When a sheet of InSbSe2Te (two layers, parallel, Te over In) is calculated with PBE+D3(BJ), the lattice constant a is 4.058 Å, the mean distance to the nearest neighbour is 2.844 Å, the height between the outermost atoms is 16.39 Å and the spacing of the two layers' centres is 9.668 Å.
When CrB-type nickel monoboride is calculated with PBEsol, the density of states within about 0.4 eV of the Fermi level is 0.312 states/eV per atom.
When a 2D form of GeSb2S4 is calculated with LDA (VWN) (remark: doubtful: the gap is so narrow that the bands may be crossed or inverted), the theoretical band gap is 0.0 eV.
We ran PBEsol on tetragonal MgLa2O4 (I4/mmm, #139) and found that its hole mass (harmonic mean over directions) is 1.749 m_e.
When ZrTiN2 (P4/mmm) (1 + 1 superlattice) is calculated with PBEsol, the theoretical band gap is 0.0 eV.
When trigonal CuAlO2 (cuprous aluminate) (P3m1, #156) is calculated with PBE, the volume is 11 Å³ per atom. When CuAlO2 (R-3m) is measured, the volume is 10.04 Å³/atom (diffraction).
When hexagonal LiCdB2 (P-6m2, #187) (m/n superlattice, m = 3, n = 3) is calculated with PBEsol, the formation energy is 0.2 eV per atom.
We ran PBEsol+D3(BJ) on trigonal SnGeS2Se2 (P3m1, #156) (m/n superlattice, m = 1, n = 1) and found that its volume is 21 Å³ per atom.
When zinc-blende AlP (F-43m) is calculated with SevenNet-0 (machine-learned potential), the formation energy is -0.7 eV per atom. As measured, it has a formation enthalpy of -39.3 kcal/mol (298 K).
When a 2D form of YInCl2 is calculated with rSCAN (remark: doubtful), the work function is 4.7 eV.
When monoclinic Nb2Mo4IrPt (Pm, #6) is calculated with SCAN (remark: doubtful: it includes the strain energy of another functional's geometry), the formation energy is -0.3 eV per atom.
We ran PET-OMat-S (machine-learned potential) on Ti4P2IBr (P-6m2) (1 + 1 superlattice) and found that its bulk modulus is 85 GPa.